DFT results

At the AM05 level, ZnMgO₂ (P3m1) (at a pressure of 5 GPa) shows a computed electronic band gap of 1.9 eV. Experimentally, ZnMgO2 (alloy, P63mc) has a band gap of 4.5 eV (film). At the SevenNet-l3i5 (machine-learned potential) level, Pd₂LaGe₂ (I4/mmm) ([001] axis strained uniaxially by -1.5%) shows an average volume per atom of 20 Å3/atom.